Computed values

- Ag2CdGeSeSTe2 in Cm: DFT (r2SCAN) ρ_calc 5.631 g/cc, ⟨d_NN⟩ 2.478 Å, a-axis lattice constant 8.429 Å, length of lattice vector b 8.771 Å, unit-cell parameter c 7.410 Å, interaxial angle β in the conventional cell 124.3 deg
- InPOTeSe2 in P1: DFT (r2SCAN) ρ_calc 4.417 g/cc, ⟨d_NN⟩ 2.024 Å, a-axis lattice constant 5.482 Å, length of lattice vector b 6.106 Å, unit-cell parameter c 6.340 Å, mean first-shell distance ⟨R⟩ for the In site 2.163 Å
- ordered InSn0.5Ge0.5Se2 in P2/m: DFT-PBEsol ρ_calc 6.310 g/cc, ⟨d_NN⟩ 2.854 Å, a-axis lattice constant 7.086 Å, length of lattice vector b 4.081 Å, unit-cell parameter c 7.095 Å, interaxial angle β in the conventional cell 109.1 deg
- LiTaPtHg in F-43m: DFT (r2SCAN) ρ_calc 15.16 g/cc, ⟨d_NN⟩ 2.749 Å, a-axis lattice constant 6.347 Å, average Hg-site bond length (8 nearest neighbors) 2.749 Å
- Sc2NiZn in Fm-3m: DFT (r2SCAN) ρ_calc 5.233 g/cc, ⟨d_NN⟩ 2.804 Å, a-axis lattice constant 6.476 Å, average Sc-site bond length (8 nearest neighbors) 2.804 Å
- HfPd2Ni in I4/mmm: DFT (r2SCAN) ρ_calc 12.51 g/cc, ⟨d_NN⟩ 2.759 Å, a-axis lattice constant 3.902 Å, unit-cell parameter c 7.845 Å, average Ni-site bond length (12 nearest neighbors) 2.764 Å
- trinickel silicide in Fm-3m: DFT (r2SCAN) ρ_calc 8.091 g/cc, ⟨d_NN⟩ 2.387 Å, a-axis lattice constant 5.514 Å, average Ni-site bond length (8 nearest neighbors) 2.387 Å [experimental value: Ni3Si (cubic, Pm-3m): density 7.87 g/cm³ (calculated from X-ray lattice constants)]
- CoNiAl2 in Cm: DFT (r2SCAN) ρ_calc 6.053 g/cc, ⟨d_NN⟩ 2.432 Å, a-axis lattice constant 8.762 Å, length of lattice vector b 2.759 Å, unit-cell parameter c 4.077 Å, interaxial angle β in the conventional cell 107.2 deg
- monoclinic CaSi2O5: DFT (r2SCAN) ρ_calc 3.644 g/cc, ⟨d_NN⟩ 1.730 Å, a-axis lattice constant 6.355 Å, length of lattice vector b 8.393 Å, unit-cell parameter c 6.561 Å, interaxial angle β in the conventional cell 113.3 deg [experimental value: a = 6.342 Å (single crystal, single-crystal X-ray diffraction at room pressure, on the paper's own axes)]
- ZrGa2Ge in P4/mmm: DFT-PBEsol ρ_calc 7.359 g/cc, ⟨d_NN⟩ 2.850 Å, a-axis lattice constant 4.030 Å, unit-cell parameter c 4.214 Å, average Ge-site bond length (12 nearest neighbors) 2.894 Å
- ordered Cd0.6Mg0.4Te in R3m: DFT (r2SCAN) ρ_calc 4.903 g/cc, ⟨d_NN⟩ 2.818 Å, a-axis lattice constant 4.614 Å, unit-cell parameter c 56.42 Å, average Mg-site bond length (4 nearest neighbors) 2.808 Å
- NaAlSe2 in R3m: DFT (r2SCAN) ρ_calc 4.085 g/cc, ⟨d_NN⟩ 2.682 Å, a-axis lattice constant 3.735 Å, unit-cell parameter c 20.99 Å, average Al-site bond length (6 nearest neighbors) 2.577 Å